DFT results

compound & space group & case & theory & remark & result & observed \\
\hline
KSbO3 & R-3, no. 148 & - & MACE-MPA-0 (machine-learned potential) & - & volume 16.0 Å³/atom & volume = 15.11 Å³/atom (diffraction) \\
ScAlO3 (scandium aluminum oxide) & R32, no. 155 & aluminum-site gallium, 1 in 8 & SevenNet-0 (machine-learned potential) & - & substitution energy 2.82 eV & - \\
LiAg3 intermetallic & I4/mmm, no. 139 & (100) slab, 7.9 Å film & LDA & - & surface energy 1.17 J/m2 & - \\
In3PAs2 & C2 & (100) surface, 6.3 Å film & LDA & - & electron affinity 4.86 eV & - \\
Hf2Ge (hafnium germanide) & - & (101)-cut slab, about 8 Å thick, with Al for the outermost Hf & PBEsol & - & mean distance to the nearest neighbour 2.686 Å; height between the outermost atoms 6.587 Å; distance from a replaced site to the nearest atom of the rest of the film 2.562 Å & - \\
Bi4SeTe5 & - & neutral Te vacancy (site 2 of 3) in a sheet, 20-atom cell & PBEsol & doubtful & ionization energy 4.89 eV & - \\
B4N3P & R-3m, no. 166 & - & PET-MAD-S 1.6+D3(BJ) (machine-learned potential) & without LO-TO splitting & highest zone-center phonon frequency 1251 cm-1 & - \\
PtNiTe2 & R3m & - & MACE-MPA-0 (machine-learned potential) & - & bulk modulus 41 GPa & - \\
ordered Mg0.75Zn0.25O & P4/mmm, no. 123 & (110) slab, 10.6 Å film & r2SCANh & - & computed band gap 3.92 eV & - \\
NbWTi2O8 (niobium tungsten titanium oxide) & Immm, no. 71 & - & PBEsol & - & mean distance from Nb to its 6 nearest neighbours 2.032 Å & - \\
ordered Sc0.75Al0.25N & I4/mmm, no. 139 & (100) slab, 8.8 Å film & PBEsol & - & electron affinity 3.24 eV & - \\
Hf3SnSe2S6 & C2/m, no. 12 & ultrathin sheet, 1 layer & PBE & - & ionization energy 6.33 eV & - \\
ordered In0.5Ga0.5Se & P6_3mc, no. 186 & ultrathin sheet, 1 layer & PBE+D3(BJ) & - & formation energy -0.43 eV/atom & - \\
Pt3S2Se4 & P3m1, no. 156 & - & r²SCAN & - & density of states within about 0.4 eV of the Fermi level 0.176 states/eV per atom & - \\
ordered Hg0.5Zn0.5S0.5Se0.5 & P3m1, no. 156 & (11-20) slab, 4.0 Å film & PET-MAD-S 1.6 (machine-learned potential) & - & surface energy 0.19 J/m2 & - \\
HfSnS4 (hafnium tin sulfide) & P-3m1, no. 164 & hafnium-site titanium, 1 in 4 & r2SCAN+D3(BJ) & - & lattice constant a 3.617 Å; lattice constant c 11.75 Å; mean distance from the doped site to its 6 nearest neighbours 2.463 Å; change in volume per atom -1.666 % & - \\